Calculated properties

Calculations on L10 TiAl with r²SCAN yield a K_0 of 122 GPa. In the lab, TiAl (γ, P4/mmm) shows a bulk modulus of 110 GPa (298 K).
With SevenNet-0 (machine-learned potential), we obtain for Cd1 Hf5 (P-62m, no. 189) a K_0 of 95 GPa.
Calculations on Hf1 N2 Ti1 (P4/mmm, no. 123) (on the lattice of HfZrN2) with GGA-PBE yield a K_0 of 171 GPa.
Calculations on Cu1 Ga2 In1 O4 (P-6m2, no. 187) with r²SCAN yield a K_0 of 163 GPa.
With GGA-PBE, we obtain for L12-ordered CuAu3 a K_0 of 132 GPa.
Calculations on Mn1 O4 Os1 (Cmmm, no. 65) with PET-OMat-S (machine-learned potential) (remark: doubtful: it relaxed to a cell whose proportions differ from the given one's by over 8%) yield a K_0 of 122 GPa.
Calculations on CsCrS2 (R-3m) with MACE-MPA-0 (machine-learned potential) yield a K_0 of 50 GPa.
Calculations on N5 Nb1 Ti4 (C2/m, no. 12) with PET-OMAD-S (machine-learned potential) yield a K_0 of 271 GPa.
Calculations on NaCuS (P4/nmm) with PET-OMat-S (machine-learned potential) yield a K_0 of 50 GPa.
With PET-OMat-S+D3(BJ) (machine-learned potential), we obtain for Ga4 S1 Te3 (P3m1, no. 156) a K_0 of 25 GPa.
With PET-OMat-S (machine-learned potential), we obtain for PdPt3Ge4 (Pm) a K_0 of 137 GPa.
With PET-MAD-S 1.6 (machine-learned potential), we obtain for delafossite CuScO2 (R-3m) a K_0 of 145 GPa.
With PET-MAD-S 1.6 (machine-learned potential), we obtain for Hf1 Pt1 Si1 (F-43m, no. 216) a K_0 of 174 GPa.
Calculations on NaCl-type YSe with GGA-PBEsol yield a K_0 of 88 GPa. In the lab, it shows a bulk modulus of 82 GPa (powder, high-pressure energy-dispersive XRD).
With PET-MAD-S 1.6 (machine-learned potential), we obtain for Au1 Be1 Sb1 (P63mc, no. 186) a K_0 of 70 GPa.
With rigid-ion Morse (force field), we obtain for Li1 O2 Sc1 (P41212, no. 92) a K_0 of 79 GPa.
Calculations on Al2 Ba1 O6 Sn1 (P4/mmm, no. 123) with MACE-MPA-0 (machine-learned potential) yield a K_0 of 164 GPa.
With PET-OMat-S (machine-learned potential), we obtain for Ti4ZnGaC2 (P-6m2) a K_0 of 122 GPa.
Calculations on Pb5 Si2 Sn1 (P3m1, no. 156) with GGA-PBE yield a K_0 of 31 GPa.
With PET-MAD-S 1.6 (machine-learned potential), we obtain for Pb6SeTe5 (P2/m) a K_0 of 40 GPa.
Calculations on CsCl-type VFe with GGA-PBEsol yield a K_0 of 237 GPa. In experiments on it, the bulk modulus is 176 GPa (ultrasonic pulse-echo).
Calculations on In2SeS (P-6m2) with PET-OMAD-S+D3(BJ) (machine-learned potential) yield a K_0 of 38 GPa.
Calculations on Cl1 N1 Pd2 (P-4m2, no. 115) (on the lattice of Pt2NCl) with GGA-PBEsol yield a K_0 of 118 GPa.
With PET-OMat-S (machine-learned potential), we obtain for IrAgCu2 (Pmm2) a K_0 of 151 GPa.
With MACE-MPA-0 (machine-learned potential), we obtain for TlPbBr3 (Pm-3m) a K_0 of 21 GPa.
Calculations on Ge2 Ni1 Pt3 Si2 (Pm, no. 6) with SevenNet-l3i5 (machine-learned potential) yield a K_0 of 156 GPa.
Calculations on Hf1 S6 Zr2 (P-3m1, no. 164) with MACE-MPA-0 (machine-learned potential) yield a K_0 of 84 GPa.
Calculations on Ge2 Pb1 Te3 (P-3m1, no. 164) with GGA-PBEsol yield a K_0 of 52 GPa.
With PET-OMat-S (machine-learned potential), we obtain for Ge1 Sn1 (P63mc, no. 186) a K_0 of 45 GPa.
Calculations on Al1 In1 Sb2 (R3m, no. 160) (on the lattice of GaAlSb2) with PET-OMAD-S (machine-learned potential) yield a K_0 of 68 GPa.
With PET-OMAD-S (machine-learned potential), we obtain for Al1 As1 Bi1 Ga1 (Pmm2, no. 25) a K_0 of 51 GPa.
Calculations on Ba1 Cl1 K3 Se2 (P4/mmm, no. 123) with rev-vdW-DF2 yield a K_0 of 20 GPa.